Computed values

Q: What does HSE give for Pb3GeSe4 in Pm (P1 ordering)?
A: The calculated bandgap is 0.62 eV.

Task: estimate the LDA result for nickel cobalt germanide (NiCo6Ge) in P-6m2.
Answer: cell volume per atom 10.3 A^3/atom

Task: estimate the r2SCAN+D3(BJ) result for C12H16Cl2AuN4O8 in P-1 (remark: without LO-TO splitting).
Answer: highest phonon wavenumber at q = 0 (without LO–TO splitting) 3490 cm⁻¹

Task: estimate the r²SCAN result for lithium calcium aluminum selenide (LiCa2AlSe4) in I-4.
Answer: effective mass of electrons 0.38 mₑ

Experimentally, Ba2MnZn2As2O2 (Sr2Mn2As2O2 type, I4/mmm) has a = 4.243, c = 19.509 Å (neutron diffraction).
Task: estimate the GGA-PBEsol result for Ba2MnZn2As2O2 in I4/mmm (FM state).
Answer: unit cell dimension a 4.175 angstrom, c 19.07 angstrom, volumetric mass density 6.414 g cm⁻³ and mean nearest-neighbour distance 2.438 angstrom

Q: What does HSE06+D3 give for ordered BBr1.5I1.5 in Pm (P = 8 GPa)?
A: The largest I–ligand distance in the first coordination shell is 2.085 angstrom and the (V − V0)/V0 is -38.32 %.

Experiment gives NaInS2 (R-3m) a volume of 20.76 Å³/atom (diffraction).
Task: estimate the GGA-PBEsol result for NaInS2 in I-42d.
Answer: cell volume per atom 26.1 A^3/atom

Q: What does r²SCAN give for the Li-Mg-Pd-Pb compound LiMgPdPb in F-43m?
A: The heat of formation is -0.47 eV atom⁻¹.

Q: What does r²SCAN give for strontium chromium fluoride (SrCrF6) in R-3m (remark: doubtful: the run may have ended in a false, metastable or unconverged electronic or spin state)?
A: The DOS near EF (about ±0.2 eV) is 0.596 states/eV per atom and the spin polarization ratio near the Fermi energy is 100 %.

Q: What does TPSS give for Cs2TaSBr5 in I4mm (remark: doubtful)?
A: The orientationally averaged effective hole mass (harmonic average) is 1.768 mₑ.

Task: estimate the PBE0 result for AcLaTl2Te3Se in C2/m (+1% isotropic strain within the (001) plane).
Answer: calculated Eg^dir 2.740 eV

Task: estimate the PET-OMat-S+D3(BJ) (machine-learned potential) result for Ba2Zn2Se3S in P1.
Answer: VRH shear modulus G 12.84 GPa, E_VRH 33.07 GPa, highest zone-center phonon frequency of the computed cell 276.6 cm⁻¹, relative energy vs. Pm ordering 1.987 meV per atom, Poisson's ratio from the Hill-averaged bulk and shear moduli 0.287 and longitudinal wave velocity of the polycrystalline aggregate 3.235 km/s